DFT results

CdS [P3_221] was studied in optB86b-vdW (remark: doubtful), where its calculated minimum direct band gap equals 0.955 eV. As measured, CdS (P63mc) has a band gap of 2.42 eV.
Within LDA+SOC, rhombohedral MoS2 (+2% [1-100] uniaxial strain, lateral dimensions fixed) is found to have a calculated minimum direct band gap of 1.627 eV.